DFT results

[r2SCAN+rVV10] Ce(NH2)N (P21/m, monoclinic): formation energy = -0.91 eV/atom
[r2SCAN meta-GGA] LiSiBS4 (I-4, tetragonal): formation energy = -0.84 eV/atom
[r2SCAN meta-GGA] W2CO2 (P-6m2, hexagonal): formation energy = -1.30 eV/atom
[r2SCAN meta-GGA] calcium nitride bromide (R-3m, rhombohedral): formation energy = -1.64 eV/atom
[r2SCAN meta-GGA] Ac2PtAg (Pmc21): formation energy = -0.75 eV/atom
[r2SCAN meta-GGA] HfGeSe (P4/nmm, tetragonal): formation energy = -1.04 eV/atom
[DFT (PBE)] Ba2Rh (Cmcm): formation energy = -0.10 eV/atom
[r2SCAN meta-GGA] Sc-Ir-Ga compound ScIrGa3 (Pm-3m, cubic): formation energy = -0.70 eV/atom
[DFT-LDA] W-Ir compound WIr2 (Cmcm, orthorhombic): formation energy = -0.36 eV/atom
[r2SCAN meta-GGA] BaLa3Ru2 (P6/mmm): formation energy = -0.13 eV/atom
[r2SCAN+rVV10] barium zinc phosphide Ba2ZnP2 (Ibam, orthorhombic): formation energy = -1.11 eV/atom
[r2SCAN meta-GGA] La-Cu compound LaCu5 (Cmcm, orthorhombic): formation energy = -0.10 eV/atom; vs observed: LaCu5 (P6/mmm): formation enthalpy -75.7 kJ/mol, or -0.131 eV/atom (298 K)
[r2SCAN meta-GGA] α-Ti (P63/mmc): formation energy = 0.02 eV/atom
[r2SCAN+rVV10] OsPBr (P21/c, monoclinic): formation energy = -0.15 eV/atom
[r2SCAN+rVV10] cesium thallium chloride CsTl3Cl4 (I4mm, tetragonal): formation energy = -1.48 eV/atom
[r2SCAN meta-GGA] barium lanthanum scandium oxide BaLa2Sc2O7 (P42/mnm, tetragonal): formation energy = -3.69 eV/atom
[r2SCAN meta-GGA] Ti-Nb-Pd compound TiNbPd8 (R-3m, rhombohedral): formation energy = -0.46 eV/atom
[r2SCAN meta-GGA] sodium terbium chloride Na3TbCl6 (P-31c, trigonal): formation energy = -2.31 eV/atom
[r2SCAN+rVV10] lead copper iodide PbCuI3 (R3m, rhombohedral): formation energy = -0.46 eV/atom
[r2SCAN+rVV10] yttrium bismuth chloride YBiCl6 (Fdd2, orthorhombic): formation energy = -1.94 eV/atom
[r2SCAN meta-GGA] K3VO4·3H2O (R3, rhombohedral): formation energy = -1.65 eV/atom
[r2SCAN+rVV10] nickel indium telluride Ni6InTe2 (Cmcm, orthorhombic): formation energy = -0.11 eV/atom
[r2SCAN meta-GGA] cesium ruthenium phosphide CsRu2P2 (I4/mmm, tetragonal): formation energy = -0.75 eV/atom
[r2SCAN+U] strontium iron oxide Sr2FeO4 (I4/mmm, tetragonal): formation energy = -2.52 eV/atom
[r2SCAN+rVV10] KTa2AsS2 (P63/mmc, hexagonal): formation energy = -1.11 eV/atom
[DFT (PBE)] barium disilicide (P4332, cubic): formation energy = -0.37 eV/atom; vs observed: BaSi2 (Pnma): formation enthalpy -140 kJ/mol (powder, Knudsen effusion vapour pressures)
[r2SCAN meta-GGA] barium rhodium boride BaRh2B2 (Fddd, orthorhombic): formation energy = -0.53 eV/atom
[BEEF-vdW] Li-Ir-Pt-Ga compound Li11Ir7Pt4Ga22 (C2/m, monoclinic): formation energy = -0.50 eV/atom
[r2SCAN meta-GGA] lithium hydroxide (P212121, orthorhombic): formation energy = -1.63 eV/atom; vs observed: LiOH (P4/nmm): formation enthalpy -484.93 kJ/mol (298.15 K)
[r2SCAN meta-GGA] strontium nickel niobium oxide Sr2NiNbO6 (I4/m, tetragonal): formation energy = -2.68 eV/atom
[r2SCAN+rVV10] silver protactinium telluride AgPaTe3 (Cm, monoclinic): formation energy = -0.56 eV/atom
[r2SCAN meta-GGA] rubidium hexafluorosilicate (Fm-3m, cubic): formation energy = -3.42 eV/atom; vs observed: formation enthalpy -2838 kJ/mol (single crystal, 298 K)